Calculated properties

ScAlN2 [P4/mmm], keeping the ScGaN2 lattice by MACE-MPA-0 (machine-learned potential) (remark: without LO-TO splitting) => maximum zone-center phonon frequency (no LO-TO splitting) 512 cm-1
LaYO3 [P3m1], at 2.5 GPa by GGA-PBEsol (remark: without LO-TO splitting) => maximum zone-center phonon frequency (no LO-TO splitting) 500 cm-1
2H-copper aluminum oxide, -1.5% axial strain in the [0001] direction by GGA-PBEsol (remark: without LO-TO splitting) => maximum zone-center phonon frequency (no LO-TO splitting) 848 cm-1 [measured: unstrained CuAlO2 (rhombohedral delafossite, R-3m): highest zone-centre phonon = 767.2 cm⁻¹ (Raman spectroscopy)]
MgZnSi2Sb4 [I-4] by MACE-MPA-0 (machine-learned potential) (remark: without LO-TO splitting) => maximum zone-center phonon frequency (no LO-TO splitting) 304 cm-1
Zr4AlN3 [P63/mmc] by PET-MAD-S 1.6 (machine-learned potential) (remark: without LO-TO splitting) => maximum zone-center phonon frequency (no LO-TO splitting) 508 cm-1
Cd2ZnTe3 [Imm2], +0.75% axial strain in the [001] direction by bond-order (force field) (remark: without LO-TO splitting) => maximum zone-center phonon frequency (no LO-TO splitting) 232 cm-1
rhombohedral germanium telluride by r²SCAN (remark: without LO-TO splitting) => maximum zone-center phonon frequency (no LO-TO splitting) 156 cm-1 [measured: highest zone-centre phonon = 140 cm⁻¹ (rhombohedral, A1 mode, Raman)]
Pb3Ti3WO12 [R3] by GGA-PBEsol (remark: without LO-TO splitting) => maximum zone-center phonon frequency (no LO-TO splitting) 873 cm-1
Sc2In2AlN5 [I4mm] by PET-OMat-S (machine-learned potential) (remark: without LO-TO splitting) => maximum zone-center phonon frequency (no LO-TO splitting) 740 cm-1
YGaAlN3 [Cm] by MACE-MPA-0 (machine-learned potential) (remark: without LO-TO splitting) => maximum zone-center phonon frequency (no LO-TO splitting) 675 cm-1
YPaO4 [I41/amd] by r²SCAN (remark: without LO-TO splitting) => maximum zone-center phonon frequency (no LO-TO splitting) 664 cm-1
HgAs2O6 [P-31m] by r2SCAN+rVV10 (remark: without LO-TO splitting) => maximum zone-center phonon frequency (no LO-TO splitting) 744 cm-1